At the GGA-PBEsol level, rutile SnO2 (uniaxially strained by +1% along [001]) shows a volume of 12 Å^3/atom. Measurements on unstrained SnO2 (P42/mnm) find a volume of 11.91 Å³/atom (diffraction).